Simulation summary

Task: estimate the r2SCAN meta-GGA result for SnSi4Ge2C in Pm.
Answer: formation energy per atom 0.28 eV per atom

Q: What does r2SCAN meta-GGA give for calcium pyrovanadate (Ca₂V₂O₇) in P1̄?
A: The unit-cell parameter a is 6.667 Å, the b-axis length is 6.952 Å, the lattice parameter c is 7.022 Å, the crystal density is 3.370 g/cm3 and the nearest-neighbor distance averaged over all atoms is 1.820 Å.
Experimentally, it has a = 6.668, b = 6.923, c = 7.018 Å (powder XRD, on the paper's own axes).

Task: estimate the WC result for AlMoTi in P6₃/mmc.
Answer: average DOS within approximately ±0.2 eV of the Fermi level 0.571 states/eV per atom

Task: estimate the DFT (PBEsol) result for Ca₃Cl₈Sr in Pm3̄m.
Answer: vt (polycrystal) 2.268 km s⁻¹ and elastic-constant Debye temperature TD 259.4 K

Task: estimate the DFT (PBEsol) result for scheelite SrWO4 in I41/a (-0.75% uniaxial strain along [110]).
Answer: theoretical bandgap 4.43 eV

Q: What does r2SCAN meta-GGA give for SSe₃Zn₄ in P3m1 (-1.5% biaxial strain in the (0001) plane)?
A: The theoretical lowest direct band-gap energy E_dir is 1.962 eV.

Q: What does PBEsol+SOC give for Ni₅Pt in P6̄m2 (+1.5% biaxial strain in the (0001) plane)?
A: The magnetization M is 0.61 μ_B/atom.

Task: estimate the DD-PBE0 result for InGa3TeSe2S in Cm.
Answer: theoretical bandgap 1.57 eV